Ga substituting for Cd in MgCdZn2O4 in Pmm2 (under -3% of biaxial strain in the (100) plane ({100} on the underlying tetragonal axes), 1 in 4) was studied in AM05, where its calculated largest E<sub>g</sub> near the Fermi energy equals 0.929 eV and its calculated occupied-unoccupied gap equals 0.000 eV.
zinc-blende Si<sub>0.5</sub>Ge<sub>0.5</sub>(1 1 0) (15.7 Å film, hydrogen-capped) was studied in r²SCAN, where its ionization energy equals 4.54 eV.
Ge7Si5 in P3m1 was studied in LAK (remark: doubtful: it includes the strain energy of another functional's geometry), where its formation energy equals 0.05 eV/atom.
Within vdW-DF-cx, a sheet of HfS2 is found to have an ionization energy of 6.51 eV.
Within MACE-MPA-0+D3(BJ) (machine-learned potential), Bi<sub>2</sub>Sb<sub>6</sub>Se<sub>5</sub>STe<sub>6</sub> in No. 6 is found to have a formation energy of -0.25 eV/atom.
The (11-20) surface of Cd2Zn3S3Se2 in R3m (3.9 Å film) was studied in PET-OMat-S (machine-learned potential), where its E<sub>surf</sub> equals 0.24 J m-2.
Within PBEsol, Fe<sub>3</sub>CoPdNi(0 1 0) in No. 8 (5.4 Å film) is found to have a density of states within about 0.2 eV of the Fermi energy of 1.058 states/eV per atom, a degree of spin polarisation around E<sub>F</sub> of -67.18 % and a maximum atom-resolved spin moment of 2.957 μ_B.
Within PBE, CrFe2Al in Fm-3m is found to have a density of states within about 0.2 eV of the Fermi energy of 0.929 states/eV per atom, a mean Fermi velocity ⟨v<sub>F</sub>⟩ of 1.268 10⁵ m/s, a degree of spin polarisation around E<sub>F</sub> of 89.74 % and a maximum atom-resolved spin moment of 1.096 μ_B.
Within r²SCAN, the (110) surface of Ti2ZrCN2 in I4mm (4.4 Å film) is found to have an E<sub>surf</sub> of 1.64 J m-2.
A (001) slab of ordered In<sub>0.5</sub>Ga<sub>0.5</sub>Bi (about 15 Å thick, with P for the outermost Bi) was studied in LDA, where its density of states within about 0.2 eV of the Fermi energy equals 0.420 states/eV per atom.
Within PET-OMAD-S (machine-learned potential), ordered Hf<sub>0.5</sub>Zr<sub>0.5</sub>N(11-20) in No. 187 (4.8 Å film) is found to have an E<sub>surf</sub> of 2.55 J m-2.
Within LDA, Sc<sub>8</sub>CuAg<sub>3</sub>Al<sub>4</sub> in No. 221 is found to have a density of states within about 0.4 eV of the Fermi energy of 0.852 states/eV per atom and a mixing enthalpy with respect to Fm-3m Sc<sub>2</sub>CuAl and Fm-3m Sc<sub>2</sub>AgAl of -1.657 meV per atom.
GeSi5 in P3m1 was studied in PW91 (remark: doubtful: it includes the strain energy of another functional's geometry), where its formation energy equals 0.01 eV/atom.
Within PBEsol, the (010) surface of LuZr in Cm (8.2 Å film) is found to have an electron work function of 3.11 eV.
CSi<sub>3</sub>(1 0 0) in No. 42 (5.1 Å film) was studied in Tersoff (force field), where its E<sub>surf</sub> equals 1.64 J m-2.
A two-dimensional (2D) nanosheet of SnO<sub>2</sub> in No. 186 (5 layers) was studied in r²SCAN+D3(BJ) (remark: doubtful), where its ionization energy equals 8.67 eV. Experiment gives SnO2 (P42/mnm) an ionisation energy of 8.6 eV.
Within r²SCAN, Au in No. 225 is found to have a lattice constant a of 4.124 Å, a calculated density of 18.65 g/cm^3, an avg. NN distance r<sub>NN</sub> of 2.916 Å and an average distance from Au to its 12 nearest neighbors of 2.916 Å. Measurements on it find a = 4.078 Å (fcc, 298 K) and a density of 19.32 g/cm³ (fcc, 273 K).
CdSnHg<sub>2</sub>Te<sub>4</sub> in No. 123 was studied in r²SCAN, where its density of states within about 0.4 eV of the Fermi energy equals 0.332 states/eV per atom.
Within SevenNet-0+D3(BJ) (machine-learned potential), a sheet of WMoTe4 in Cm (2 layers) is found to have a cleaving energy of 0.61 J m-2.
Within PET-MAD-S 1.6+D3(BJ) (machine-learned potential), ordered GaTe<sub>0.5</sub>Se<sub>0.5</sub> in No. 186 is found to have a lowest optical-branch frequency at the BZ center (negative for an imaginary mode) of 12.62 cm⁻¹.
Within PBEsol, CaIn in No. 139 is found to have a density of states within about 0.2 eV of the Fermi energy of 0.416 states/eV per atom.
LaYNb2O8 in C2 was studied in PBE (remark: doubtful: it includes the strain energy of another functional's geometry), where its formation energy equals -3.19 eV/atom.
orthorhombic PtSi(0 0 1) (6.0 Å film) was studied in r²SCAN, where its calculated bandgap equals 0.00 eV. In the lab, bulk PtSi (B31, Pnma) shows a band gap of 0 eV (a metal, no gap).
Within LDA, the (010) surface of HfTiGe2 in Amm2 (3.8 Å film) is found to have a density of states within about 0.2 eV of the Fermi energy of 1.264 states/eV per atom.